DFT results

AlB2P3 (space group Cmcm, orthorhombic) by rev-vdW-DF2 → lattice constant a 3.384 Å, lattice constant b 18.33 Å, lattice constant c 6.919 Å, density 2.191 g/cm³, mean distance to the nearest neighbour 1.919 Å
Cs2HgTiF6 (space group Fm-3m, cubic), at 3 GPa by DFT-PBEsol → lattice constant a 9.218 Å, density 5.328 g/cm³, mean distance to the nearest neighbour 2.238 Å, mean distance from the Ti site to its 6 nearest neighbours 1.865 Å
KB2C6 (space group Amm2, orthorhombic), uniaxial [010] strain of +1% by DFT-PBE → lattice constant a 5.469 Å, lattice constant b 5.163 Å, lattice constant c 9.017 Å, density 1.732 g/cm³, mean distance to the nearest neighbour 1.641 Å, shortest distance from B to its first shell of neighbours 1.523 Å
Sc2In2AlN5 (space group R3m, rhombohedral) by DFT-PBEsol → lattice constant a 3.163 Å, lattice constant c 38.67 Å, density 6.192 g/cm³, mean distance to the nearest neighbour 2.214 Å, shortest distance from In to its first shell of neighbours 2.282 Å, longest distance from In to its first shell of neighbours 2.320 Å
Na3NbO8 (space group I-42m, tetragonal) by DFT-PBE → lattice constant a 6.215 Å, lattice constant c 8.109 Å, density 3.074 g/cm³, mean distance to the nearest neighbour 1.764 Å, shortest distance from Na to its first shell of neighbours 2.358 Å, longest distance from Na to its first shell of neighbours 2.403 Å
BaPd2SbBi (space group Pmm2, orthorhombic), under biaxial strain of +2.4% in the (001) plane by DFT-PBE → lattice constant a 4.985 Å, lattice constant b 4.995 Å, lattice constant c 10.68 Å, density 8.502 g/cm³, mean distance to the nearest neighbour 2.934 Å, shortest distance from Pd to its first shell of neighbours 2.714 Å
orthorhombic NiGe, under biaxial strain of +1.6% in the (010) plane by DFT-PBE → lattice constant a 5.488 Å, lattice constant b 3.405 Å, lattice constant c 5.943 Å, density 7.853 g/cm³, mean distance to the nearest neighbour 2.365 Å, shortest distance from Ni to its first shell of neighbours 2.365 Å [experimental value: NiGe (Pnma): a = 5.381, b = 3.428, c = 5.811 Å (on the paper's own axes)]
Sr2BiNbO6 (space group Pmm2, orthorhombic) by DFT-PBEsol → lattice constant a 3.977 Å, lattice constant b 7.819 Å, lattice constant c 5.353 Å, density 5.717 g/cm³, mean distance to the nearest neighbour 2.084 Å, shortest distance from Sr to its first shell of neighbours 2.372 Å
NbMoB4 (space group Pmmm) by DFT-PBEsol → lattice constant a 3.053 Å, lattice constant b 3.287 Å, lattice constant c 5.292 Å, density 7.259 g/cm³, mean distance to the nearest neighbour 1.971 Å
NbMoS3Se (space group P3m1), at 1.5 GPa by r2SCAN+D3(BJ) → lattice constant a 3.267 Å, lattice constant c 24.25 Å, density 5.393 g/cm³, mean distance to the nearest neighbour 2.449 Å, shortest distance from S to its first shell of neighbours 2.408 Å, longest distance from S to its first shell of neighbours 2.454 Å
Ba3WS6 (space group Fm-3m) by DFT (r2SCAN) → lattice constant a 10.51 Å, density 4.506 g/cm³, mean distance to the nearest neighbour 2.689 Å
1T-SnSe2 (space group P-3m1), -1.5% uniaxial strain along [0001] by PBE+D3(BJ) → lattice constant a 3.850 Å, lattice constant c 5.917 Å, density 6.047 g/cm³, mean distance to the nearest neighbour 2.732 Å, shortest distance from Se to its first shell of neighbours 2.732 Å, longest distance from Se to its first shell of neighbours 2.732 Å [experimental value: unstrained SnSe2 (P-3m1): a = 3.811, c = 6.137 Å (powder X-ray diffraction); unstrained SnSe2 (trigonal, P-3m1): density = 6.01 g/cm³]
VMoS5 (space group I4mm, tetragonal), at 2 GPa by DFT-PBE → lattice constant a 6.219 Å, lattice constant c 10.63 Å, density 2.482 g/cm³, mean distance to the nearest neighbour 2.189 Å, shortest distance from S to its first shell of neighbours 2.120 Å, longest distance from S to its first shell of neighbours 2.287 Å
TiMo2SnSe8 (space group C2/m), -2% uniaxial strain along [001] by DFT-PBEsol → lattice constant a 11.88 Å, lattice constant b 6.741 Å, lattice constant c 7.601 Å, density 6.222 g/cm³, mean distance to the nearest neighbour 2.543 Å, shortest distance from Sn to its first shell of neighbours 2.735 Å
YSc4N5 (space group Immm) by DFT-PBE → lattice constant a 3.243 Å, lattice constant b 4.611 Å, lattice constant c 16.26 Å, density 4.628 g/cm³, mean distance to the nearest neighbour 2.256 Å, shortest distance from N to its first shell of neighbours 2.237 Å
demicheleite-(Br) (BiSBr), under biaxial strain of -2% in the (010) plane by PBE+D3(BJ) → lattice constant a 7.992 Å, lattice constant b 4.113 Å, lattice constant c 9.514 Å, density 6.816 g/cm³, mean distance to the nearest neighbour 2.769 Å, shortest distance from Bi to its first shell of neighbours 2.628 Å [experimental value: BiSBr (Pnma): a = 8.02, b = 4.01, c = 9.7 Å (diffraction, on the paper's own axes); unstrained BiSBr (Pnma): density = 6.83 g/cm³ (298 K, X-ray)]
InGaSSe (space group P3m1, trigonal) by PBE+D3(BJ) → lattice constant a 3.813 Å, lattice constant c 16.11 Å, density 4.838 g/cm³, mean distance to the nearest neighbour 2.503 Å, shortest distance from Se to its first shell of neighbours 2.486 Å, longest distance from Se to its first shell of neighbours 2.612 Å
Zr8Mo4CN3 (space group P-3m1, trigonal), at 16 GPa by DFT (r2SCAN) → lattice constant a 3.126 Å, lattice constant c 27.98 Å, density 8.187 g/cm³, mean distance to the nearest neighbour 2.387 Å, shortest distance from Zr to its first shell of neighbours 2.239 Å, longest distance from Zr to its first shell of neighbours 2.253 Å
NiCoO2 (space group R-3m, rhombohedral), under biaxial strain of +1.5% in the (0001) plane by DFT-PBEsol → lattice constant a 2.822 Å, lattice constant c 16.55 Å, density 6.530 g/cm³, mean distance to the nearest neighbour 1.820 Å, shortest distance from Co to its first shell of neighbours 1.892 Å, longest distance from Co to its first shell of neighbours 1.892 Å
Zr3TiO8 (space group Amm2) by DFT-PBE → lattice constant a 3.582 Å, lattice constant b 7.111 Å, lattice constant c 10.61 Å, density 5.526 g/cm³, mean distance to the nearest neighbour 2.006 Å
HfSiO4 (space group R-3m, rhombohedral), at 8 GPa by DFT-PBE → lattice constant a 5.366 Å, lattice constant c 30.39 Å, density 3.558 g/cm³, mean distance to the nearest neighbour 1.715 Å, mean distance from the Hf site to its 4 nearest neighbours 1.884 Å [experimental value: HfSiO4 (hafnon (zircon type), I41/amd) at ambient pressure: density = 6.97 g/cm³]
GdRuC4 (space group Pbam, orthorhombic) by PBE+U → lattice constant a 8.376 Å, lattice constant b 9.349 Å, lattice constant c 3.345 Å
Nb2TiWO8 (space group Cm) by DFT (r2SCAN) → lattice constant a 12.74 Å, lattice constant b 3.889 Å, lattice constant c 6.695 Å, density 5.822 g/cm³, mean distance to the nearest neighbour 1.908 Å, β of the conventional cell 110.3 °
ordered Ta0.8Nb0.2C (space group I4/mmm, tetragonal), at 2 GPa by DFT-PBE → lattice constant a 3.159 Å, lattice constant c 22.33 Å, density 13.06 g/cm³, mean distance to the nearest neighbour 2.226 Å, shortest distance from Nb to its first shell of neighbours 2.234 Å, longest distance from Nb to its first shell of neighbours 2.244 Å